Bi2Th [P4/nmm, tetragonal], at 2 GPa
functional: PBEsol
average DOS within approximately ±0.2 eV of the Fermi level: 0.400 states/eV per atom

L12 FeNi3
functional: PBEsol
average DOS within approximately ±0.2 eV of the Fermi level: 0.748 states/eV per atom
spin polarisation of the electronic states near the Fermi level: -59.90 %
largest local magnetic moment (spin contribution): 2.832 Bohr magnetons
experimental value: ordered moment 2.97 μB (Cu3Au type (L1_2), for Fe, 298 K, neutron diffraction and magnetization)

MnP-type iron monophosphide [Pnma, orthorhombic]
functional: PBEsol
remark: doubtful
average DOS within approximately ±0.2 eV of the Fermi level: 0.267 states/eV per atom

Al4Ba [I4/mmm, tetragonal], +4.5% biaxial strain in (001), no Poisson relaxation
functional: RPBE
average DOS within approximately ±0.2 eV of the Fermi level: 0.327 states/eV per atom
strain energy: 29.98 meV/atom
mean biaxial stress (tension positive): 3.955 GPa

TlNi2S2 [I4/mmm, tetragonal]
functional: rev-vdW-DF2
average DOS within approximately ±0.2 eV of the Fermi level: 0.936 states/eV per atom

TiZr2HfN4 [P2/m, monoclinic], +3.6% isotropic strain within the (001) plane
functional: WC
average DOS within approximately ±0.2 eV of the Fermi level: 0.382 states/eV per atom

B2 ruthenium aluminide
functional: LDA
average DOS within approximately ±0.2 eV of the Fermi level: 0.757 states/eV per atom
mean Fermi velocity ⟨vF⟩: 5.803 10⁵ m/s
Hill-averaged shear modulus GH: 119.0 GPa
Hill-averaged Young's modulus: 305.0 GPa
elastic constant C11: 357.4 GPa
elastic constant C12: 170.1 GPa
experimental value: shear modulus 106 GPa (polycrystal, experimental column of Table 8), Young's modulus 271 GPa (polycrystal, experimental column of Table 8)

WCoPb2S6 [Fm-3m, cubic], at 8 GPa
functional: LDA
remark: doubtful
average DOS within approximately ±0.2 eV of the Fermi level: 0.612 states/eV per atom
spin polarisation of the electronic states near the Fermi level: 7.94 %

L11 CuNi [R-3m, rhombohedral], +2% isotropic strain within the (0001) plane
functional: TPSS
remark: doubtful
average DOS within approximately ±0.2 eV of the Fermi level: 0.857 states/eV per atom
spin polarisation of the electronic states near the Fermi level: -23.90 %

NiCoRuSi6 [Imm2, orthorhombic], +1% biaxial strain in (001), no Poisson relaxation
functional: PBE
average DOS within approximately ±0.2 eV of the Fermi level: 0.403 states/eV per atom
strain energy: 3.053 meV/atom
mean biaxial stress (tension positive): 3.449 GPa

SnSi3C2Ge2 [Cm, monoclinic]
functional: PBE
average DOS within approximately ±0.2 eV of the Fermi level: 0.087 states/eV per atom

TaWTiC3 [P3m1, trigonal], -1.5% isotropic strain within the (0001) plane
functional: PBEsol
average DOS within approximately ±0.2 eV of the Fermi level: 0.345 states/eV per atom
strain energy: 8.767 meV/atom
mean biaxial stress (tension positive): -9.159 GPa

SnNb3Zr3Sb [R3, rhombohedral], shear strain of +3.38% between the [1-100] and [0001] directions
functional: PBEsol
average DOS within approximately ±0.2 eV of the Fermi level: 1.321 states/eV per atom
strain energy: 2.863 meV/atom
tangential stress: 1.626 GPa

rutile-type ruthenium(IV) oxide, [001] axis strained uniaxially by +1%
functional: PBE
average DOS within approximately ±0.2 eV of the Fermi level: 0.538 states/eV per atom

TiZrHf2N4 [P2/m, monoclinic]
functional: PBE
average DOS within approximately ±0.2 eV of the Fermi level: 0.377 states/eV per atom

PtNbS4 [P2/m, monoclinic], at 1 GPa
functional: GFN1-xTB (tight binding)
average DOS within approximately ±0.2 eV of the Fermi level: 0.878 states/eV per atom

Sn2Co3Mn3 [P-4m2, tetragonal], -1.6% isotropic strain within the (001) plane
functional: WC
average DOS within approximately ±0.2 eV of the Fermi level: 1.191 states/eV per atom
spin polarisation of the electronic states near the Fermi level: -38.88 %
largest local magnetic moment (spin contribution): 2.898 Bohr magnetons

Ru2CaP2 [I4/mmm, tetragonal], in the CaFe2P2 lattice
functional: PBE
average DOS within approximately ±0.2 eV of the Fermi level: 0.419 states/eV per atom

Ni5PtSi3 [Amm2, orthorhombic], -2.4% isotropic strain within the (001) plane
functional: PBEsol
average DOS within approximately ±0.2 eV of the Fermi level: 0.274 states/eV per atom
strain energy: 9.585 meV/atom
mean biaxial stress (tension positive): -5.484 GPa

GaMnGe [P4/nmm, tetragonal], +0.5% isotropic strain within the (100) plane
functional: LDA
average DOS within approximately ±0.2 eV of the Fermi level: 0.466 states/eV per atom
spin polarisation of the electronic states near the Fermi level: 29.25 %
largest local magnetic moment (spin contribution): 2.500 Bohr magnetons
experimental value: unstrained GaMnGe (Cu2Sb type, P4/nmm): ordered moment 1.66 μB (for Mn, M(I) site)

Cu2SiP2 [Pmmm, orthorhombic], at 10 GPa
functional: PBE
average DOS within approximately ±0.2 eV of the Fermi level: 0.397 states/eV per atom

CuCo [P-6m2, hexagonal], +0.75% isotropic strain within the (10-10) plane
functional: PBE
average DOS within approximately ±0.2 eV of the Fermi level: 0.876 states/eV per atom
mean Fermi velocity ⟨vF⟩: 3.520 10⁵ m/s
spin polarisation of the electronic states near the Fermi level: -62.93 %
largest local magnetic moment (spin contribution): 1.693 Bohr magnetons

Fe2Sr2OS2F2 [I4/mmm, tetragonal], spin polarisation off
functional: PW91
average DOS within approximately ±0.2 eV of the Fermi level: 1.119 states/eV per atom

Si5C3 [Pm, monoclinic], [100] axis strained uniaxially by +2%
functional: rSCAN
average DOS within approximately ±0.2 eV of the Fermi level: 0.129 states/eV per atom